cubic GeSe
functional: AM05
volume: 22.5 Å³ per atom
experiment: GeSe (Pnma): volume 22.57 Å³/atom (diffraction)

ordered Sn0.5Ge0.5AlO3 [R3], (0001) plane strained biaxially by -1.2%
functional: PBEsol
computed smallest direct gap: 2.060 eV